Computed values

Task: estimate the DFT-r2SCAN result for antiperovskite Sr3SbN.
Answer: mean atomic volume 27.9 Å³/atom

Experimentally, TiBaO3 (R3m) has a volume of 12.84 Å³/atom (diffraction).
Q: What does DFT-r2SCAN give for orthorhombic TiBaO3 (space group Cmc21)?
A: The mean atomic volume is 13.3 Å³/atom.

Q: What does DFT-PBEsol give for orthorhombic Y4BS3 (space group Cmmm)?
A: The mean atomic volume is 20.1 Å³/atom.

Experiment gives Fe2Ti (P63/mmc) a volume of 13.00 Å³/atom (diffraction).
Q: What does DFT-r2SCAN give for C15 Fe2Ti?
A: The mean atomic volume is 13.2 Å³/atom.